Computed values

We ran LDA on ordered Hf0.5Zr0.5O2 (Cmmm) and found that its heat of formation is -3.81 eV per atom.

We ran BLYP on austenite (Fe) (remark: not the ground state; doubtful: the cell isn't fully relaxed) and found that its atomic volume is 11.2 Å3/atom. Experiment gives it a volume of 11.89 Å³/atom (diffraction).

When AgCuSnSe3 (Cm) (-1.5% uniaxial strain along [100]) is calculated with MACE-MPA-0 (machine-learned potential), the atomic volume is 26.0 Å3/atom.

When ZnReS4 (P2/m) is calculated with PET-OMat-S (machine-learned potential), the Voigt–Reuss–Hill shear modulus is 43.19 GPa and the Young's modulus (Voigt–Reuss–Hill average) is 112.9 GPa.

When Ni2GeO4 (Fd-3m) (+1.5% equibiaxial strain in (001)) is calculated with mBJ, the electron effective mass m* is 0.42 m0.

We ran LAK on ordered In0.5Ga0.5N (P3m1) and found that its m_h* (harmonic average over directions) is 0.288 m0.

When HgZnTe2 (P3m1) is calculated with PBEsol, the lowest zone-centre optic mode frequency (negative when imaginary) is 23.15 1/cm.

When CoAgCu2 (P4/mmm) (P = 5 GPa) is calculated with r2SCAN+rVV10, the average DOS within approximately ±0.2 eV of the Fermi level is 0.424 states/eV per atom, the mean carrier speed at the Fermi energy is 4.777 10⁵ m/s, the spin polarization near E_F is -46.38 % and the maximum local spin moment is 1.885 μ_B.